Calculated properties

We ran vdW-DF3-opt1 on ZrFeRhTl (F-43m, No. 216) and found that its volume is 16.2 Å³ per atom.

We ran vdW-DF-C09 on NbGeAs (P4/nmm) and found that its calculated energy band gap is 0.00 eV.

When MoPt4Ni3 (I4/mmm, No. 139) (P = 3 GPa) is calculated with DFT-PBEsol, the DOS near E_F (about ±0.2 eV) is 1.331 states/eV per atom.

We ran rVV10 on MgZn2Cl6 (C2/m, No. 12) (cell parameters taken from MgMn2Cl6) and found that its bulk modulus K is 22 GPa.

We ran r2SCAN-L on Ti4Ni (I4/m, No. 87) (remark: doubtful: the average over energy may be far from the value at the Fermi level itself, and can even change the other way) and found that its DOS near E_F (about ±0.2 eV) is 1.349 states/eV per atom.

We ran DFT-PBEsol on MgMn2Rh3 (P4/mmm, No. 123) and found that its volume is 13.7 Å³ per atom.

When Co8NiAg (P3m1, No. 156) is calculated with OFR2 (remark: doubtful: it includes the strain energy of another functional's geometry), the ΔE_f is 0.12 eV/atom.

When In3Ga2As3Sb2 (Imm2, No. 44) (uniaxial [010] strain of +3%) is calculated with TM, the E_strain is 4.812 meV atom⁻¹ and the uniaxial stress (tension positive) is 1.788 GPa.

We ran DFT (r2SCAN) on Ba2Cu2BiAs (P-6m2) (P-6m2 order with 50% unlike pairs) and found that its ΔE_f is -0.78 eV/atom.

We ran MACE-MPA-0 (machine-learned potential) on AgCu2AsSO3 (Cm, No. 8) and found that its bulk modulus K is 69 GPa.

When NiCuSn2 (P21/m, No. 11) is calculated with DFT-PBEsol, the calculated energy band gap is 0.00 eV.

We ran DFT (r2SCAN) on FeCoNi (Amm2, No. 38) (cell parameters taken from FePtNi) and found that its DOS near E_F (about ±0.2 eV) is 0.742 states/eV per atom, its spin polarization around the Fermi energy is -63.04 % and its largest single-site spin moment (m_max) is 3.128 μB.

We ran MACE-MPA-0 (machine-learned potential) on V2Ni3 (I4/mmm, No. 139) (remark: without LO-TO splitting) and found that its top zone-centre optical mode is 261 cm-1.

When C10H2CuF12O4 (P-1, No. 2) (P = 4 GPa) is calculated with r2SCAN+D3(BJ), the largest single-site spin moment (m_max) is 0.660 μB.

Experiment gives unstrained Cs2HgSe2 (Pbam) a volume of 39.83 Å³/atom (100 K, diffraction). When Cs2HgSe2 (C2/m, No. 12) ((001) biaxial strain, ε = +1.2%) is calculated with SevenNet-l3i5 (machine-learned potential), the volume is 46.8 Å³ per atom.

We ran DFT (LDA) on C2H3N5O2 (P212121, No. 19) and found that its ΔE_f is -0.27 eV/atom.

We ran DFT (r2SCAN) on In5BAs6 (Pm, No. 6) ((001)-plane biaxial strain: +2%, cell clamped out of plane) and found that its E_strain is 8.649 meV atom⁻¹ and its average in-plane stress (tensile positive) is 2.645 GPa.

When Sc8AsP5Te2 (Immm, No. 71) is calculated with MS1, the calculated energy band gap is 0.00 eV.

We ran rev-vdW-DF2 on CrMn2Cl6 (C2/m) and found that its volume is 22.3 Å³ per atom.

When Ta6PdPt (Pm-3, No. 200) (uniaxial [111] strain of +1.6%) is calculated with DFT (r2SCAN), the DOS near E_F (about ±0.2 eV) is 1.002 states/eV per atom, the E_strain is 2.846 meV atom⁻¹ and the uniaxial stress (tension positive) is 3.291 GPa.

We ran rVV10 on LuRu2GaC (Cmcm) (remark: doubtful: it includes the strain energy of another functional's geometry) and found that its ΔE_f is -0.31 eV/atom.

We ran DFT-PBEsol on Cr10FeCo (I4/mmm, No. 139) and found that its ΔE_f is 0.08 eV/atom.

When cubic perovskite SrSiO3 ((001) biaxial strain, ε = -1.5%) is calculated with rSCAN, the E_strain is 5.576 meV atom⁻¹ and the average in-plane stress (tensile positive) is -5.957 GPa.

We ran DFT (r2SCAN) on Al4SnSb2Se (I-42m, No. 121) (cell parameters taken from Ga4SnSb2Se) and found that its Debye temperature from elastic constants is 299.6 K.